DFT results

With r2SCAN+rVV10, we obtain for HgSe5Zn4 (R3m) a computed band gap of 0.73 eV. With HSE06, we obtain for Sc2OSe2 (C2/m) a computed least direct gap of 2.48 eV, a computed band gap with spin-orbit coupling of 1.90 eV, a density of 4.32 g/cm³ and an energy above competing phases of 43 meV/atom. With HSE06, we obtain for As2HgO6 (P-31m) a computed least direct gap of 3.44 eV and a computed band gap with spin-orbit coupling of 2.54 eV. With a search for hops corrected in HSE06 (with a learned potential, which alone relaxed some or all structures), we obtain for Mg3WO6 (R-3) a migration barrier for interstitial Cu along the easiest path, by HSE06 of 0.624 eV. With HSE06, we obtain for Na2SnF6 (P42/mnm) a computed band gap of 7.67 eV. With r2SCAN+U, we obtain for Ca2O8V3 (C2/m) a shear modulus of 58 GPa and a Young's modulus of 151 GPa. With r2SCAN+rVV10, we obtain for AuGaSr (P213) a shear modulus of 11 GPa and a Young's modulus of 31 GPa. Calculations on AlAu2Ti (Fm-3m) with r²SCAN yield a shear modulus of 26 GPa and a Young's modulus of 73 GPa. With r²SCAN, we obtain for InRe2Ti3 (P4/mmm) a volume of 16.3 Å³ per atom. With r²SCAN, we obtain for Ag4Ga4Hf3 (Immm) a density of 10.57 g/cm³, an energy above competing phases of 186 meV/atom, a cohesive energy of 4.01 eV/atom and a states at Fermi level of 0.31 per eV per atom. With r²SCAN, we obtain for Ba5O15Ta4 (P-3m1) a magnetic moment of 0.00 μB per atom. Experimentally, Tl2Hg3S4 (C2/c) has an optical gap of 2.05 eV (at an unstated temperature). Calculations on Tl2Hg3S4 (C2/c) with HSE06 yield a computed band gap of 2.32 eV. With r²SCAN, we obtain for interstitial C in Ni2BeSi (Fm-3m) a binding energy of one added C atom of -2.89 eV, a volume that one added C atom takes up of 10.4 Å³ and a change of the cell's net moment with one C atom added of 0.00 μB. With r²SCAN, we obtain for Fe3Sb8Zn (P2/m) a density of 7.61 g/cm³, an energy above competing phases of 114 meV/atom, a cohesive energy of 2.90 eV/atom and a states at Fermi level of 0.33 per eV per atom. Calculations on Co2GaNb (Fm-3m) with r2SCAN+rVV10 yield a density of 9.04 g/cm³, an energy above competing phases of -109 meV/atom, a cohesive energy of 5.30 eV/atom and a states at Fermi level of 0.20 per eV per atom. Calculations on Pd3V2 (I4/mmm) with r²SCAN yield a magnetic moment of 0.00 μB per atom. With r²SCAN, we obtain for the dilute limit of Si doping in PtGe2 (platinum digermanide) (Pnnm) a heat of solution of Si of -0.12 eV, a heat of solution of Si at saturation of 0.24 eV, a change of volume by one atom of Si of -2.3 Å³ and a binding energy of Si with a vacancy of -0.04 eV. With r2SCAN+U+rVV10, we obtain for Ag3O12V4 (P1) (remark: the magnetic order is undecided) a magnetic moment of 0.05 μB per atom. Experiment gives BaCuSi2O6 (I41/acd) a volume of 13.86 Å³/atom (diffraction). With r²SCAN, we obtain for BaCuSi2O6 (Han purple) (I4/mmm) a volume of 13.9 Å³ per atom. Calculations on Bi2O10Te2W (C2/c) with r2SCAN+rVV10 yield a shear modulus of 30 GPa and a Young's modulus of 79 GPa. With PBEsol ΔSCF, scaled to measurement, we obtain for Cl4Gd2S (C2/c) an estimated energy of Ce³⁺'s lowest 4f-5d absorption of 3.52 eV. Calculations on Al3CuMn2 (Cmmm) with r²SCAN yield a shear modulus of 79 GPa and a Young's modulus of 190 GPa. Calculations on Ni7S16V (R-3) with r²SCAN yield a volume of 15.6 Å³ per atom. With r2SCAN+rVV10, we obtain for the (40-1) surface of Cd2Mg2SeTe3 (Cm) a surface energy of 0.48 J/m².